crystal & symmetry & system & functional & remark & result & observed \\
\hline
SrAg5 & P6/mmm & - & DFT-PBE & doubtful & density of states at the Fermi level 0.406 states/eV per atom & - \\
InS (indium monosulfide) & #140 & - & MACE-MPA-0 (machine-learned potential) & - & volume 27 Å³ per atom & InS (Pnnm): volume = 23.29 Å³/atom (diffraction) \\
Sn$_2$ZrTiO$_6$ & #25 & - & DFT (r2SCAN) & - & volume 14 Å³ per atom & - \\
CdSnSb$_2$ & #160 & +1.5% [1$\bar{1}$00] uniaxial strain & MACE-MPA-0 (machine-learned potential) & - & volume 36 Å³ per atom & - \\
WTaS$_3$Te & #156 & - & r2SCAN+rVV10 & - & density of states within about 0.2 eV of the Fermi level 0.462 states/eV per atom & - \\
Cd$_2$STe & #156 & - & PET-OMAD-S (machine-learned potential) & - & lowest optical phonon at the zone centre (negative if imaginary) 27.51 cm⁻¹ & - \\
In$_4$Al$_2$N$_3$Sb$_3$ & #156 & - & PET-OMat-S (machine-learned potential) & - & bulk modulus 55 GPa & - \\
orthorhombic tridymite (silica) & #20 & - & DFT (LDA) & - & volume 14 Å³ per atom & volume = 15.08 Å³/atom (diffraction) \\
CuInTe2 & P4/mmm & - & DFT (r2SCAN) & - & theoretical band gap 0.0 eV & CuInTe2 (chalcopyrite, I-42d): band gap = 0.95 eV (298 K) \\
TaSi & #65 & - & DFT-PBEsol & - & density of states within about 0.2 eV of the Fermi level 0.417 states/eV per atom & - \\
LaSbIn2O6 & P-3m1 & at 6 GPa & DFT-PBEsol & - & lattice constant a 3.702 Å; lattice constant c 12.17 Å; density 6.743 g/cm³; mean distance to the nearest neighbour 2.139 Å; shortest distance from In to its first shell of neighbours 2.069 Å; longest distance from In to its first shell of neighbours 2.137 Å & - \\
pyrochlore yttrium zirconate & - & under biaxial strain of -1.6% in the (001) plane & DFT-PBEsol & - & volume 13 Å³ per atom & - \\
zinc-blende ZnS & F-43m & +3% shear strain between [110] and [001] & HSE06@PBE & - & theoretical smallest direct gap 3.297 eV & unstrained ZnS (β, F-43m): band gap = 3.6 eV (0 K) \\
zabuyelite (Li2CO3) & C2/c & -2.25% biaxial strain in the (100) plane, other dimensions held & DFT-PBE & - & lowest optical phonon at the zone centre (negative if imaginary) 95.17 cm⁻¹; mean electronic relative permittivity 2.427; long-wavelength refractive index (mean over directions) 1.558 & unstrained Li2CO3 (monoclinic, C2/c): refractive index = 1.43 (at 589 nm, lower of two listed values) \\
Cd$_3$ZnSe$_4$ & #8 & under biaxial strain of +1% in the (010) plane & DFT-PBEsol & - & hole mass (harmonic mean over directions) 0.161 m_e; energy relative to the unstrained cell 1.142 meV/atom; mean in-plane stress, positive in tension 0.804 GPa & - \\
Y$_2$O$_3$ (yttrium oxide) & #11 & under biaxial strain of +0.75% in the (010) plane & DFT-PBEsol & - & volume 14 Å³ per atom & unstrained Y2O3 (Ia-3): volume = 14.87 Å³/atom (diffraction) \\
Cd$_4$ZnHgTe$_6$ & #6 & +0.75% [010] uniaxial strain & HSE06@PBE & - & theoretical smallest direct gap 1.111 eV & - \\
Na2MnZnSb2 & P-4m2 & +2% biaxial strain in the (001) plane & DFT-PBE & - & volume 25 Å³ per atom & - \\
Sr2ScTaO6 & P4/mmm & - & DFT-PBE & doubtful & mean electron effective mass 0.44 electron masses & - \\
W$_2$S$_3$Se & - & two-dimensional structure, ε = +1.5% along the shortest lattice translation, zero transverse strain & DFT (LDA) & - & theoretical smallest direct gap 1.750 eV & - \\
sudburyite (palladium antimonide) & - & external pressure of 1 GPa & PET-OMAD-S (machine-learned potential) & - & volume 20 Å³ per atom & PdSb (P63/mmc) at ambient pressure: volume = 20.10 Å³/atom (diffraction) \\
GaAl2AsSb2 & Pm & +2.25% shear strain between [010] and [100] & PET-OMat-S (machine-learned potential) & - & energy relative to the unstrained cell 1.815 meV/atom; shear stress 0.912 GPa & - \\
SbAlPAs & Pmm2 & - & PET-OMat-S (machine-learned potential) & without LO-TO splitting & highest zone-center phonon frequency 358 cm⁻¹ & - \\
CoCuAl & #216 & under biaxial strain of +0.5% in the (111) plane & MACE-MPA-0 (machine-learned potential) & - & volume 14 Å³ per atom & - \\
Lu$_2$NAs & #156 & - & SevenNet-l3i5 (machine-learned potential) & doubtful: it relaxed to a cell whose proportions differ from the given one's by over 8% & formation energy -1.2 eV per atom & - \\
ScGe$_2$InTe$_5$ & #156 & - & DFT (LDA) & - & formation energy -0.4 eV per atom & - \\
W2Mo5N7 & P-6m2 & -1.5% biaxial strain in the (0001) plane & DFT-PBE & - & lattice constant a 2.832 Å; lattice constant c 20.27 Å; density 11.15 g/cm³; mean distance to the nearest neighbour 2.170 Å; shortest distance from Mo to its first shell of neighbours 2.172 Å; longest distance from Mo to its first shell of neighbours 2.229 Å & - \\
CrCoAs & #129 & under biaxial strain of +1.5% in the (001) plane & DFT (LDA) & - & volume 12 Å³ per atom & - \\
Pb$_3$ZrTi$_2$O$_9$ & #65 & - & hybrid DFT (HSE06) & - & theoretical band gap 3.3 eV & - \\
SnBr$_4$ (tin(IV) bromide) & #14 & - & rev-vdW-DF2 & - & mean electron effective mass 0.60 electron masses & - \\
AuBiIn & #216 & - & RPBE & - & formation energy -0.1 eV per atom & - \\
FeB-type TiSi & Pnma & +2.4% biaxial strain in the (001) plane & DFT (r2SCAN) & - & volume 15 Å³ per atom & - \\